{"compound": "HfTi₂S₂Se₄", "space_group": "P3m1, #156", "method": "rVV10", "elastic constant C33 [GPa]": 42.79, "elastic constant C44 [GPa]": 11.93, "Poisson's ratio (Hill average)": 0.243}
{"compound": "Tl₂BiAsTe₄", "space_group": "P2/m, #10", "method": "LDA", "volume [Å³/atom]": 30.8}
{"compound": "MnSbO₂I", "space_group": "P2₁/m, #11", "method": "r2SCAN", "remark": "not the ground state", "bulk modulus [GPa]": 33}
{"compound": "CsRbLi₂HfSe₄", "space_group": "P2, #3", "method": "PBEsol", "theoretical band gap [eV]": 2.53}
{"compound": "indium sulfide", "space_group": "R3̄c, #167", "system": "[0001]–[11̄00] shear strain: +1.5%", "method": "r²SCAN+rVV10", "energy relative to the unstrained cell [meV/atom]": 0.358, "shear stress [GPa]": 0.346}
{"compound": "FePt₂Ni", "space_group": "P4/mmm, #123", "system": "-2.25% axial strain along [001] at fixed cross-section", "method": "HSEsol", "lowest optical phonon at the zone centre (negative if imaginary) [cm⁻¹]": 117.7}
{"compound": "monocalcium aluminate", "space_group": "P2₁/m, #11", "system": "biaxially strained by +1.6% in the (001) plane, cell otherwise fixed", "method": "HSE06", "remark": "without LO-TO splitting", "highest zone-center phonon frequency [cm-1]": 707}
{"compound": "Al₂BiSbTe₄", "space_group": "P2/m, #10", "method": "HSE06", "density of states within about 0.2 eV of the Fermi level [states/eV per atom]": 0.356}
{"compound": "Sc₂Ag₃", "space_group": "I4/mmm, #139", "system": "at a pressure of 7.5 GPa", "method": "mBEEF", "density of states within about 0.2 eV of the Fermi level [states/eV per atom]": 0.560}
{"compound": "Föppl-structure lithium peroxide", "system": "[0001]–[112̄0] shear strain: +4.5%", "method": "SevenNet-l3i5 (machine-learned potential)", "energy relative to the unstrained cell [meV/atom]": 1.658, "shear stress [GPa]": 1.419}
{"compound": "Sc₂AlGaW₂O₁₂", "space_group": "P3̄, #147", "method": "r2SCAN", "remark": "without LO-TO splitting", "highest zone-center phonon frequency [cm-1]": 827}
{"compound": "Be₂CdZn₂S₅", "space_group": "R3m, #160", "system": "(112̄0) biaxial strain, ε = +3%", "method": "MACE-MPA-0 (machine-learned potential)", "energy relative to the unstrained cell [meV/atom]": 14.66, "mean in-plane stress, positive in tension [GPa]": 3.986}
{"compound": "carbon disulfide", "space_group": "C2/c, #15", "method": "HSE06+D3(BJ)", "remark": "without LO-TO splitting", "highest zone-center phonon frequency [cm-1]": 1544, "measured": "CS2 (Cmce): highest zone-centre phonon = 1530 cm⁻¹ (ATR infrared)"}
{"compound": "PbSnSSe", "space_group": "R3̄m, #166", "method": "PET-MAD-S 1.6 (machine-learned potential)", "formation energy [eV/atom]": -0.55}
{"compound": "WMo₂", "space_group": "P4/nmm, #129", "system": "at the lattice parameters of TaMo₂", "method": "HISS", "theoretical band gap [eV]": 0.00}
{"compound": "Mo₂CrMn₃", "space_group": "R3̄m, #166", "system": "(0001) biaxial strain, ε = +0.5%", "method": "r2SCAN", "volume [Å³/atom]": 12.4}